DFT results

Experimentally, InP (F-43m) has a highest zone-centre phonon of 305 cm⁻¹ (zinc blende, single crystal, 300 K, Raman scattering). When InP is calculated with HSE06+D3 (remark: without LO-TO splitting), the highest Γ-point phonon frequency is 315 cm-1.
As measured, FeCO3 (R-3c) has an ordered moment of 5 μB (calcite type, for Fe, neutron diffraction). When siderite (FeCO3) is calculated with optB88-vdW, the spin contribution to the Fe magnetic moment is 3.35 μB.